At the rVV10 level, ZrTa3Si4Te4 in I4mm shows a bulk modulus of 55 GPa.
According to DFT (PBEsol), ordered Rb0.8Li0.2I in R-3m has an E_f of -1.56 eV atom⁻¹.
According to DFT (PBEsol), ordered InP0.2Sb0.8 in Imm2 has a cell volume per atom of 32.6 Å³ per atom.
At the BEEF-vdW level, Pb2Si3 in R-3m shows an E_f of 0.45 eV atom⁻¹.
At the revM11 level, MgCd2Se3 in P-3m1 shows a calculated electronic band gap of 5.22 eV.
According to r2SCAN+rVV10, VClBr3 in Pmn21 (at a pressure of 1 GPa) has a maximum local spin moment of 0.973 μ_B.
At the PBE0 level, Pb2Zn3S2Se3 in R3m shows a calculated electronic band gap of 1.55 eV.
According to DFT (PBEsol), TiRhGa in P63/mmc (remark: without LO-TO splitting) has a top zone-centre optical mode of 309 cm^-1.
At the TASK level, Ca3Ta2O8 in C2/m shows a directionally averaged hole effective mass (harmonic mean) of 2.820 m_0.
According to r2SCAN meta-GGA, FeB2 (iron diboride) in P63/mmc (remark: without LO-TO splitting) has a top zone-centre optical mode of 762 cm^-1.
At the r2SCAN meta-GGA level, NaHgSbS4 in I-4 shows an a-axis lattice constant of 6.545 Å, a unit-cell parameter c of 9.638 Å, a ρ of 3.810 g/cm^3 and a mean distance to the closest neighbouring atom of 2.441 Å.
At the DFT (PBEsol) level, MgCdZnTe3 in R3m shows a m_e* of 0.10 m_0.
At the r2SCAN+rVV10 level, Cd3GeI8 in R-3m (-0.5% (0001) biaxial strain) shows a strain energy E_s of 0.295 meV per atom and a mean in-plane stress σ_∥ (positive = tensile) of -0.266 GPa.
According to HSE06 hybrid DFT, BiPO4 in Cmcm (at 6 GPa) has a calculated minimum direct energy gap of 5.565 eV.
At the DFT (PBEsol) level, AlLa2Y in P4mm shows a density of states within about 0.2 eV of the Fermi energy of 1.084 states/eV per atom, a mean carrier speed at the Fermi energy of 2.861 10⁵ m/s, a Hill shear modulus of 22.12 GPa, a VRH-averaged elastic modulus E of 55.29 GPa, a C11 of 68.55 GPa and a C12 of 15.78 GPa.
At the Stillinger-Weber (force field) level, wurtzite cadmium sulfide (strained +1.5% in shear between [0001] and [1-100]) (remark: without LO-TO splitting) shows a top zone-centre optical mode of 384 cm^-1. In experiments on CdS (F-43m), the highest zone-centre phonon is 246 cm⁻¹ (film, 4.1 nm, 100 K, in situ resonant Raman).
At the r2SCAN meta-GGA level, BaTlSe6I in P-6m2 (remark: doubtful) shows a density of states within about 0.2 eV of the Fermi energy of 0.282 states/eV per atom.
According to GFN1-xTB (tight binding), Ag2PbBr4 in C2/m (remark: doubtful: it relaxed to a cell whose proportions differ from the given one's by over 8%) has a calculated minimum direct energy gap of 2.770 eV.
According to GW (G₀W₀@r2SCAN), ordered CdS0.2Se0.8 in R3m has a calculated minimum direct energy gap of 1.449 eV.
According to r2SCAN meta-GGA, BaLuTe2 in R-3m (with the lattice vectors of BaLaTe2) has a density of states within about 0.2 eV of the Fermi energy of 0.512 states/eV per atom, a mean carrier speed at the Fermi energy of 5.150 10⁵ m/s, a direction-averaged Drude plasma frequency of 3.474 eV, an intraband plasma energy for polarisation parallel to the basal plane of 3.591 eV, a free-carrier plasma energy in the c direction of 3.228 eV and a ρ_0λ averaged over transport directions of 24.39 10⁻¹⁶ Ω m².
At the r2SCAN meta-GGA level, Au2CdGeTe4 in I-4 shows a density of states within about 0.4 eV of the Fermi energy of 0.141 states/eV per atom and an ω_max(Γ) of the simulation cell of 203.2 cm^-1.
According to rev-vdW-DF2, ordered Zn0.5Cd0.25Hg0.25S in P-42m has a calculated electronic band gap of 0.75 eV.
At the DFT-LDA level, ordered AlSI0.25Cl0.25Br0.5 in P1 shows a calculated electronic band gap of 2.72 eV.
At the r2SCAN meta-GGA level, TlCu3O2 in P2 shows an average nearest-neighbor distance at the 2-coordinate Tl site of 2.694 Å.